Computed values

Within HSE06, monoclinic Bi4Ca4O8IBr3 in Cm (-1.5% biaxial strain in the (010) plane, other dimensions held) is found to have a calculated band gap of 4.10 eV. Within WC, tetragonal W3Si2 in P4/mbm is found to have a calculated band gap of 0.00 eV. cubic Pt7Sc in Fm-3m was studied in HSE06, where its calculated band gap equals 0.00 eV. HfZr2N in Immm (-1.5% biaxial strain in the (001) plane) was studied in r²SCAN, where its calculated band gap equals 0.00 eV. Ru2AgCu3 in Amm2 was studied in HISS, where its calculated band gap equals 0.00 eV. hexagonal TlIn2RbSe4 in P-6m2 was studied in HSE12s, where its calculated band gap equals 1.41 eV. Within HSE06+D3(BJ), trigonal Ca2TeCl2 in P-3m1 is found to have a calculated band gap of 3.57 eV. monoclinic BiSbSi2O7 in C2 was studied in B3PW91, where its calculated band gap equals 3.75 eV. Within HSE06, monoclinic C4MnNS5 in C2/c (at 2 GPa) is found to have a calculated band gap of 1.65 eV. Within DSH, rhombohedral Sn3NO4F3 in R3 is found to have a calculated band gap of 4.25 eV. Within AM05, tetragonal Ga5FeTa in P4/mmm is found to have a calculated band gap of 0.00 eV. Within DD-PBE0, orthorhombic C4H12Si in Pnma (at 6 GPa) is found to have a calculated band gap of 9.67 eV. orthorhombic SnCd3S2Se2 in Pmm2 (on the lattice of Pb3SnS2Se2) was studied in HSE06, where its calculated band gap equals 0.00 eV. KNa2Au3AsP in Cm (R3m order) was studied in HSE06, where its calculated band gap equals 0.59 eV. tetragonal Zr2N2O in I4/mmm was studied in GGA-PBEsol, where its calculated band gap equals 1.54 eV. Within LDA, HfMoN2 in P-6m2 (-2.25% biaxial strain in the (10-10) plane, other dimensions held) is found to have a calculated band gap of 0.00 eV. Within HSE06, tetragonal TiSn2O4 in P42/mbc (+1.5% biaxial strain in the (001) plane) is found to have a calculated band gap of 2.04 eV. Measurements on unstrained TiSn2O4 (P42/mbc) find a band gap of 1.5 eV (powder, surface photovoltage spectroscopy). trigonal PtNbHfS6 in P3m1 (+2% uniaxial strain along [11-20]) was studied in LDA, where its calculated band gap equals 0.00 eV. orthorhombic TiScNO2 in Imma was studied in PBEsol0, where its calculated band gap equals 1.53 eV. inverse perovskite InTi3N was studied in HSE06, where its calculated band gap equals 0.00 eV. tetragonal TiMgO3 in P4mm (on the lattice of MgHfO3) was studied in PBE0, where its calculated band gap equals 4.79 eV. In the lab, unstrained TiMgO3 (geikielite, R-3) shows a band gap of 3.7 eV. rhombohedral CuCAsS in R3m was studied in GGA-PBEsol, where its calculated band gap equals 0.00 eV. Within rev-vdW-DF2, hexagonal Sn3TaSe6Te2 in P-6m2 is found to have a calculated band gap of 0.00 eV. hexagonal GaAgSc in P-6m2 was studied in HSE06, where its calculated band gap equals 0.00 eV. Mg2Sc2Pd3Pt9 in Fmm2 was studied in HSE06, where its calculated band gap equals 0.00 eV. Sn2BiSbTe5 in P1 was studied in BLYP, where its calculated band gap equals 0.00 eV. rhombohedral CuGeSbSe in R3m was studied in OFR2, where its calculated band gap equals 0.00 eV. orthorhombic Lu2SeO5 in Aem2 (on the lattice of Bi2SeO5) was studied in HSE06+D3(BJ), where its calculated band gap equals 5.49 eV. triclinic C8H5ClAs4 in P-1 was studied in HSE06+D3(BJ), where its calculated band gap equals 2.11 eV. Within HSE06, rhombohedral GaNi2BiO6 in R3 (-1.2% biaxial strain in the (11-20) plane) is found to have a calculated band gap of 1.07 eV. Within LDA, trigonal TiIn2Cl6 in P-3m1 is found to have a calculated band gap of 1.26 eV. rhombohedral NbSc2LiO6 in R3 was studied in HSE06, where its calculated band gap equals 5.54 eV.